DFT results

Crystal; Space group; Method; Result; observed
cubic Cd3PbS4; Pm-3m; PBEsol; average volume per atom 21.1 Å^3/atom; -
hexagonal Y3Sc3RhSi2; P-62m; r²SCAN; density of states N(E) averaged over approximately EF ± 0.2 eV 1.081 states/eV per atom; -
B2 ZrRu; Pm-3m; LDA; average volume per atom 16.4 Å^3/atom; volume = 17.21 Å³/atom (diffraction)
VWRhAg; Pmmm; HSE06; "density of states N(E) averaged over approximately EF ± 0.2 eV 0.464 states/eV per atom; mean Fermi speed 5.447 10⁵ m/s; shear modulus (VRH average) 103.6 GPa; VRH Young's modulus 272.0 GPa; isotropic Poisson ratio (VRH) 0.312; longitudinal wave velocity of the polycrystalline aggregate 5.467 km s⁻¹"; -